Calculated properties

formula & space group & case & functional & remark & top zone-centre optical mode [1/cm] & experimental value \\
\hline
InGaAsSb & Pmm2 & +2.4% biaxial strain in the (001) plane & DFT (PBE) & without LO-TO splitting & 204 & - \\
ordered Sc$_{0.5}$In$_{0.5}$N & R-3m & - & DFT (PBE) & without LO-TO splitting & 594 & - \\
ZnGeCS & Pmm2 & - & PET-MAD-S 1.6 (machine-learned potential) & without LO-TO splitting & 713 & - \\
cuprite (cuprous oxide) & - & +2.4% biaxial strain in the (001) plane & AM05 & without LO-TO splitting & 648 & unstrained Cu2O (Pn-3m): highest zone-centre phonon = 79 meV (Γ4- (Γ15-) mode) \\
Ga3AlSe6 & R3 & - & DFT (PBEsol) & without LO-TO splitting & 284 & - \\
Lu2O3 & Ia-3 & - & PET-MAD-S 1.6 (machine-learned potential) & without LO-TO splitting & 594 & highest zone-centre phonon = 612 cm⁻¹ (Raman) \\
CuPt-ordered GaP$_{0.5}$As$_{0.5}$ & - & - & DFT (PBEsol) & without LO-TO splitting & 352 & - \\
ordered Hf$_{0.25}$Zr$_{0.75}$O$_2$ & P-42m & - & MACE-MPA-0 (machine-learned potential) & without LO-TO splitting & 684 & - \\
ruthenium (Ru) & - & +2.25% shear strain between [0001] and [1-100] & MACE-MPA-0 (machine-learned potential) & without LO-TO splitting & 206 & - \\
ordered ZnSe$_{0.5}$Te$_{0.5}$ & P3m1 & at 2 GPa & DFT (PBEsol) & without LO-TO splitting & 224 & - \\
K$_2$TlIn & F-43m & - & PET-OMat-S (machine-learned potential) & without LO-TO splitting & 120 & - \\
PbTiO$_2$Se & P4/mmm & - & SevenNet-l3i5 (machine-learned potential) & without LO-TO splitting & 353 & - \\
LiMg$_7$ & P-6m2 & -0.5% biaxial strain in the (0001) plane & CHGNet 0.3.0 (machine-learned potential) & without LO-TO splitting & 205 & - \\
InGa$_2$PAs$_2$ & P3m1 & +3% uniaxial strain along [11-20] & DFT (PBE) & without LO-TO splitting & 310 & - \\
cubic lanthanum aluminate & Pm-3m & +3% uniaxial strain along [111], other dimensions held & PET-OMAD-S (machine-learned potential) & without LO-TO splitting & 621 & - \\
MoRh & R-3m & +2% biaxial strain in the (0001) plane, other dimensions held & DFT (PBE) & without LO-TO splitting & 158 & - \\
indium phosphide (InP) & - & - & Vashishta (force field) & without LO-TO splitting & 320 & highest zone-centre phonon = 302 cm⁻¹ (zinc blende, confocal micro-Raman) \\
PdPtNi$_2$O$_4$ & C2/m & - & MACE-MPA-0 (machine-learned potential) & without LO-TO splitting & 546 & - \\
In$_3$PAs$_2$ & P3m1 & -2% uniaxial strain along [0001] & GFN1-xTB (tight binding) & without LO-TO splitting & 338 & - \\
PbSnO3 & P4mm & - & DFT (PBE) & without LO-TO splitting & 604 & - \\
TlBiS2 & R-3m & - & PET-OMat-S (machine-learned potential) & without LO-TO splitting & 236 & - \\
B$_4$N$_3$P & Imm2 & - & GFN1-xTB (tight binding) & without LO-TO splitting & 1515 & - \\
BiTeCl & - & sheet & SevenNet-0 (machine-learned potential) & without LO-TO splitting & 173 & - \\
NiAs-type RhBi & P6$_3$/mmc & - & AM05 & doubtful: differences from other cells or methods may come from unequal k-meshes, smearings or other settings; without LO-TO splitting & 205 & - \\
1T-SnSSe & - & - & PET-OMat-S+D3(BJ) (machine-learned potential) & without LO-TO splitting & 308 & - \\
cadmium bromide (CdBr$_2$) & - & 2D sheet, -0.75% biaxial strain in its plane & PET-OMat-S (machine-learned potential) & without LO-TO splitting & 170 & - \\
niobium arsenide (NbAs) & I4$_1$md & +3.6% uniaxial strain along [001] & DFT (PBEsol) & doubtful: the k-mesh, or the interpolation on it, may be too coarse; without LO-TO splitting & 271 & unstrained NbAs (body-centred tetragonal, non-centrosymmetric (C4v), I41md): highest zone-centre phonon = 275 cm⁻¹ (single crystal, 300 K, Raman spectroscopy) \\
indium monosulfide (InS) & P6$_3$mc & - & r2SCAN+D3(BJ)-ATM & without LO-TO splitting & 295 & InS (Pnnm): highest zone-centre phonon = 317.6 cm⁻¹ (single crystal, 300 K, Raman scattering) \\
trigonal selenium & - & -3.6% biaxial strain in the (0001) plane, other dimensions held & PBE+D3(BJ) & without LO-TO splitting & 202 & unstrained Se (trigonal selenium, P3121): highest zone-centre phonon = 237 cm⁻¹ (single crystal, A1, Raman) \\
L12 TiPt$_3$ & Pm-3m & - & EAM (force field) & without LO-TO splitting & 240 & - \\
zinc germanium nitride (ZnGeN$_2$) & R3m & on the lattice of ZnSiN2 & SevenNet-l3i5 (machine-learned potential) & without LO-TO splitting & 830 & unstrained ZnGeN2 (Pna21): highest zone-centre phonon = 785.9 cm⁻¹ (single crystal, polarized micro-Raman) \\
ordered AlSb$_{0.5}$As$_{0.5}$ & R3m & -1.6% biaxial strain in the (0001) plane & DFT (PBE) & without LO-TO splitting & 352 & - \\